Computed values

r2SCAN+U predicts that Cu2PdGeO5 (space group P-1) has a formation energy of -1.1 eV/atom.
HSE06 hybrid DFT predicts that cubic Ac2Si3O9 (space group I23) has a theoretical least direct gap of 3.09 eV.
HSE06 hybrid DFT gives Ca(BrO3)2 (space group P-3) a theoretical least direct gap of 6.41 eV.
r2SCAN meta-GGA predicts that Pd2SnF12 (space group R-3) has a density of 4.43 g/cm³, an energy above competing phases of 61 meV/atom and a cohesive energy of 3.16 eV/atom.
HSE06 hybrid DFT gives monoclinic ordered Ba0.75Sr0.25MgF4 (space group Cm) a theoretical band gap of 9.1 eV.
r2SCAN meta-GGA predicts that Y2CoVN4 (space group P-1) has a volume of 12 Å³/atom.
r2SCAN meta-GGA gives tetragonal V5GaSb2 (space group I4/mcm) a formation energy of -0.3 eV/atom.
r2SCAN meta-GGA gives the (110) tetragonal Ta2ReSi surface (space group P42/n) a surface energy of 2.3 J/m2.
r2SCANh gives monoclinic MgVO2 (space group C2/m) a magnetic moment of 0.0 μB/atom.
HSE06 hybrid DFT predicts that tetragonal CuBe2GaTe4 (space group I-4) has a theoretical least direct gap of 1.84 eV.
r2SCAN meta-GGA predicts that trigonal ordered FeSn0.5Ge0.5 (space group P-3m1) (remark: the magnetic order is undecided) has a largest atomic moment of 2.60 μB, a magnetisation of 0.49 T, a size of the spin polarisation at Fermi level of 13 % and a lead of parallel spins over the best other order of -4 meV per magnetic atom.
PBEsol+DMFT at 600 K with a fixed double counting predicts that tetragonal Sr3Ti2VN6 (space group P4/nmm) (double counting: fixed, bands: pbesol, kelvin: 600) has a magnetic ions' share of the states at the poorer edge of the gap by DMFT, taken as 0 if there is no gap or a wide band sets it of 0.00 %.
HSEsol predicts that hexagonal NaBaP (space group P63/mmc) has a volume of 28 Å³/atom. In experiments on NaBaP (P-62m), the volume is 28.37 Å³/atom (diffraction).
GGA-PBEsol predicts that orthorhombic HfMoFeCo3Al2 (space group Pmm2) has a magnetic moment of 0.4 μB/atom.
r2SCAN meta-GGA predicts that hexagonal Co4Ni3B3 (space group P63mc) has a shear modulus of 89 GPa and a Young's modulus of 236 GPa.
r2SCAN+rVV10 predicts that triclinic Mn2CrSbS6 (space group P1) has a formation energy of -0.8 eV/atom.
r2SCAN meta-GGA gives monoclinic SrCoPd (space group C2/m) a formation energy of -0.4 eV/atom.
GGA-PBEsol predicts that tetragonal Ti5NiSn2 (space group I4/mcm) has a magnetic moment of 0.0 μB/atom.
r2SCAN+rVV10 gives orthorhombic La2BiS5 (space group Pbam) a volume of 23 Å³/atom.
r2SCAN+U predicts that rhombohedral GaMoO3 (space group R-3) has a bulk modulus of 217 GPa.
r2SCAN meta-GGA gives LiCu5Al6Te12 (space group C2) a formation energy of -0.5 eV/atom.
r2SCAN meta-GGA predicts that CuV2Se4 (space group Fd-3m) has a density of 5.69 g/cm³, an energy above competing phases of 52 meV/atom, a cohesive energy of 4.11 eV/atom and a states at Fermi level of 0.47 per eV per atom.
r2SCAN+rVV10 predicts that triclinic Au2SbO3 (space group P-1) (remark: the magnetic order is undecided) has a magnetic moment of 0.0 μB/atom.
r2SCAN meta-GGA gives orthorhombic Nb7B2 (space group Pmmn) a volume of 15 Å³/atom.